Calculated properties

At the SOGGA level, Zn substituting for B in Li2BF5 [Fddd] (1 in 4) (remark: doubtful: the moment doesn't fit the electron count, so bands are partly filled on this k-mesh) shows a calculated max. energy gap near EF of 6.064 eV and a calculated gap between the highest occupied and lowest unoccupied levels of 0.000 eV. At the HSE06 level, a substitutional Cd impurity at the vanadium site in VTaO5 [Pnma] (1 in 4) shows a calculated max. energy gap near EF of 1.977 eV, a calculated gap between the highest occupied and lowest unoccupied levels of 1.977 eV, a total spin magnetic moment of the cell of 3 Bohr magnetons and a maximum local spin moment of 1.121 Bohr magnetons. At the r²SCAN level, a neutral vacant At site in francium astatide (FrAt) [Pm-3m] (32-atom cell) (remark: doubtful: the moment doesn't fit the electron count, so bands are partly filled on this k-mesh) shows a calculated max. energy gap near EF of 2.809 eV and a calculated gap between the highest occupied and lowest unoccupied levels of 0.000 eV. At the HSE06 level, a substitutional Al impurity at the Ga site in Ga2S2Te [I41md] (1 in 12) shows a calculated max. energy gap near EF of 3.043 eV and a calculated gap between the highest occupied and lowest unoccupied levels of 3.043 eV. According to DD-r2SCANH, neutral antisite W on the Mo sublattice (site 1 of 2) in ordered W0.25Mo0.75Se2 [Imm2] (24-atom cell) has a calculated max. energy gap near EF of 1.384 eV and a calculated gap between the highest occupied and lowest unoccupied levels of 1.384 eV. At the HSE06 level, AgLaSrSe3 [C2/m] shows a calculated max. energy gap near EF of 1.737 eV and a calculated gap between the highest occupied and lowest unoccupied levels of 1.737 eV. At the TASK level, a neutral vacant W site (site 2 of 2) in WMn3O6 [R-3] (40-atom cell) (remark: not the ground state) shows a calculated max. energy gap near EF of 0.615 eV and a calculated gap between the highest occupied and lowest unoccupied levels of 0.219 eV. According to N12, a substitutional Ge impurity at the Sb site (site 3 of 5) in ordered In0.2Ga0.2Al0.6Sb [R3m] (1 in 20) has a calculated max. energy gap near EF of 0.252 eV and a calculated gap between the highest occupied and lowest unoccupied levels of 0.000 eV. Measurements on BaMoO4 (I41/a) find a band gap of 4.43 eV (Urbach fit of absorption edge). At the GW (G0W0@HSE06) level, scheelite-type barium molybdate [I41/a] shows a calculated max. energy gap near EF of 6.825 eV and a calculated gap between the highest occupied and lowest unoccupied levels of 6.825 eV. In experiments on undoped AgAlO2 (orthorhombic β, Pna21), the band gap is 2.95 eV. According to LC-ωPBE, a substitutional Co impurity at the Ag site in silver aluminate (AgAlO2) [P63/mmc] (1 in 8) has a calculated max. energy gap near EF of 7.094 eV, a calculated gap between the highest occupied and lowest unoccupied levels of 7.094 eV, a total spin magnetic moment of the cell of 2 Bohr magnetons and a maximum local spin moment of 2.006 Bohr magnetons. At the HSE06 level, Cd7S4Se3 [R3m] shows a calculated max. energy gap near EF of 1.644 eV and a calculated gap between the highest occupied and lowest unoccupied levels of 1.644 eV. According to DD-RSH-CAM, a substitutional Si impurity at the P site in iron phosphate (FePO4) [C2] (1 in 4) has a calculated max. energy gap near EF of 4.798 eV, a calculated gap between the highest occupied and lowest unoccupied levels of 2.565 eV, a total spin magnetic moment of the cell of 1 Bohr magnetons and a maximum local spin moment of 4.251 Bohr magnetons. According to HSE06, barium thiosilicate (Ba2SiS4) [P21/m] has a calculated max. energy gap near EF of 4.169 eV and a calculated gap between the highest occupied and lowest unoccupied levels of 4.169 eV. At the HSEsol level, AgKO2 [Pmmm] shows a calculated max. energy gap near EF of 2.200 eV and a calculated gap between the highest occupied and lowest unoccupied levels of 2.200 eV. According to GW (G0W0@r2SCAN), a substitutional Se impurity at the O site (next to 2 Sn) in K2NiF4-type barium orthostannate (1 in 20) has a calculated max. energy gap near EF of 4.087 eV and a calculated gap between the highest occupied and lowest unoccupied levels of 4.087 eV. At the HSE06 level, a neutral vacant Ba site (site 2 of 2) in Ba3SSe2 [C2/c] (36-atom cell) shows a calculated max. energy gap near EF of 2.654 eV, a total spin magnetic moment of the cell of 2 Bohr magnetons and a maximum local spin moment of 0.358 Bohr magnetons. At the r²SCAN level, Ga2InP2Sb [Cm] shows a calculated max. energy gap near EF of 0.810 eV and a calculated gap between the highest occupied and lowest unoccupied levels of 0.810 eV. According to DD-PBE0, a neutral Cd vacancy (5-fold site) in CdZnGeO4 [Cm] (28-atom cell) (remark: doubtful: the result may owe much to the strain of another method's geometry) has a calculated max. energy gap near EF of 1.564 eV and a calculated gap between the highest occupied and lowest unoccupied levels of 0.703 eV. At the TASK level, a neutral P vacancy (site 2 of 2) in Ga8P3As5 [P2] (32-atom cell) shows a calculated max. energy gap near EF of 0.302 eV and a calculated gap between the highest occupied and lowest unoccupied levels of 0.000 eV. Experiment gives undoped ZnTiO3 (R-3) a band gap of 3.06 eV. At the r2SCAN50 level, V substituting for Zn in ilmenite-type ZnTiO3 [R-3] (7.14% V) (remark: doubtful) shows a calculated max. energy gap near EF of 5.869 eV. At the rev-vdW-DF2 level, Pb4Sn2STe5 [P3m1] shows a calculated max. energy gap near EF of 0.576 eV and a calculated gap between the highest occupied and lowest unoccupied levels of 0.576 eV. At the r²SCAN level, AgRbO2 [Pmmm] shows a calculated max. energy gap near EF of 1.050 eV and a calculated gap between the highest occupied and lowest unoccupied levels of 1.050 eV. At the TASK level, a neutral Se vacancy (site 2 of 2) in Zn8S5Se3 [Pmm2] (32-atom cell) shows a calculated max. energy gap near EF of 2.337 eV and a calculated gap between the highest occupied and lowest unoccupied levels of 2.337 eV. At the r2SCAN50 level, ordered In0.625Ga0.375P0.125As0.875 [Pmm2] shows a calculated max. energy gap near EF of 2.764 eV and a calculated gap between the highest occupied and lowest unoccupied levels of 2.764 eV. According to HSE06, Ge3P4 [P-43m] has a calculated max. energy gap near EF of 0.782 eV and a calculated gap between the highest occupied and lowest unoccupied levels of 0.782 eV. At the HSE06 level, Pb5Mg3S8 [Amm2] shows a calculated max. energy gap near EF of 1.521 eV and a calculated gap between the highest occupied and lowest unoccupied levels of 1.521 eV. According to DSH, C substituting for N in NaBa4B3N6 [Im-3m] (1 in 12) (remark: doubtful: the run may have ended in a false, metastable or unconverged electronic or spin state) has a calculated max. energy gap near EF of 2.103 eV, a calculated gap between the highest occupied and lowest unoccupied levels of 0.000 eV and a maximum local spin moment of 0.298 Bohr magnetons. According to PBEsol, a neutral vacant Cl site (site 1 of 2) in BiAgLi2Cl6 [R3] (30-atom cell) (remark: doubtful) has a calculated max. energy gap near EF of 1.171 eV. At the HSE06 level, neutral antisite Cd on the Mg sublattice (site 4 of 4) in ordered Mg0.625Cd0.375S [P-4] (32-atom cell) shows a calculated max. energy gap near EF of 3.379 eV and a calculated gap between the highest occupied and lowest unoccupied levels of 3.379 eV. Experimentally, undoped TiO2 (anatase, I41/amd) has a band gap of 3.2 eV. At the B3LYP level, a substitutional Pt impurity at the Ti site in anatase titanium dioxide (1 in 10) shows a calculated max. energy gap near EF of 3.534 eV and a calculated gap between the highest occupied and lowest unoccupied levels of 3.534 eV. Measurements on undoped TiSn2O4 (P42/mbc) find a band gap of 1.5 eV (powder, surface photovoltage spectroscopy). According to HSE06, a substitutional Ta impurity at the Ti site in TiSn2O4 [P42/mbc] (1 in 4) (remark: doubtful) has a calculated max. energy gap near EF of 0.725 eV. At the HSE06 level, a neutral vacant P site in NaRb2P [P63/mmc] (32-atom cell) shows a calculated max. energy gap near EF of 0.366 eV and a calculated gap between the highest occupied and lowest unoccupied levels of 0.000 eV.